First-principles data

AlPt2 intermetallic (I4/mmm)
functional: GGA-PBE
volume: 15 Å³ per atom

hexagonal diamond (carbon)
functional: PW91
volume: 6 Å³ per atom
measured: volume 5.66 Å³/atom (diffraction)